Simulation summary

According to WC, PtAl4Ge (P4/mmm) has a density of states within about 0.2 eV of the Fermi level of 0.235 states/eV per atom. According to r2SCAN+SOC, WMoN (tungsten molybdenum nitride) (P2/m) has a density of states within about 0.2 eV of the Fermi level of 0.523 states/eV per atom. According to DFT (LDA), MgIrZn (Amm2) has a density of states within about 0.2 eV of the Fermi level of 0.250 states/eV per atom. At the MS1 level, Ni4Au (R-3m) (at 4 GPa) shows a density of states within about 0.2 eV of the Fermi level of 1.063 states/eV per atom, a spin polarisation near the Fermi level of -71.84 % and a largest spin moment on one atom of 0.831 μB. According to vdW-DF3-opt2, Y<sub>2</sub>Co<sub>2</sub>RhGe (yttrium cobalt rhodium germanide) (C2/m) has a density of states within about 0.2 eV of the Fermi level of 0.856 states/eV per atom. According to DFT (LDA), VSi (vanadium silicide) (P2<sub>1</sub>3) (on the lattice of WSi) has a density of states within about 0.2 eV of the Fermi level of 0.572 states/eV per atom. At the rVV10 level, Hf<sub>2</sub>TaSe<sub>4</sub>Te<sub>2</sub> (P3m1) shows a density of states within about 0.2 eV of the Fermi level of 0.400 states/eV per atom. At the DFT-PBEsol level, MgNiZn (Imma) shows a density of states within about 0.2 eV of the Fermi level of 0.432 states/eV per atom, a shear modulus (Hill average) of 55.20 GPa, a Young's modulus (Hill average) of 141.4 GPa, a Drude plasma energy (mean over directions) of 5.348 eV, a resistivity times mean free path, ρλ (mean over directions) of 11.04 10⁻¹⁶ Ω m² and a Poisson's ratio (Hill average) of 0.281. According to DFT-r2SCAN, NbWMoSi6 (Fmm2) has a density of states within about 0.2 eV of the Fermi level of 0.273 states/eV per atom. At the OFR2 level, HfNbCGa (P63mc) shows a density of states within about 0.2 eV of the Fermi level of 0.277 states/eV per atom. According to DFT-HSE06, the W-Mo-Ru compound WMoRu<sub>2</sub> (P4/mmm) has a density of states within about 0.2 eV of the Fermi level of 0.823 states/eV per atom and a mean Fermi velocity of 6.685 10⁵ m/s. According to DFT (LDA), the Sc-Ti-Ru-Fe compound ScTiRuFe (F-43m) (on the lattice of ScZrRuFe) has a density of states within about 0.2 eV of the Fermi level of 0.991 states/eV per atom, a mean Fermi velocity of 3.272 10⁵ m/s, a spin polarisation near the Fermi level of -37.70 % and a largest spin moment on one atom of 0.438 μB. According to HISS+SOC, Hf2ZrSeTe5 (P3m1) (at 6 GPa) has a density of states within about 0.2 eV of the Fermi level of 0.178 states/eV per atom. At the BLYP level, the Mo-V compound MoV<sub>5</sub> (Cmmm) shows a density of states within about 0.2 eV of the Fermi level of 1.431 states/eV per atom. At the HISS level, Rh<sub>2</sub>LiSi<sub>2</sub> (rhodium lithium silicide) (P4/mbm) (on the lattice of Rh2PdSi2) shows a density of states within about 0.2 eV of the Fermi level of 0.160 states/eV per atom. According to DFT (LDA), tetragonal iron hemiboride (I4/mcm) (at 4 GPa) has a density of states within about 0.2 eV of the Fermi level of 0.742 states/eV per atom, a spin polarisation near the Fermi level of -25.68 % and a largest spin moment on one atom of 2.029 μB. When Fe2B (tetragonal CuAl2-type, I4/mcm) at ambient pressure is measured, the ordered moment is 1.9 μB (for Fe).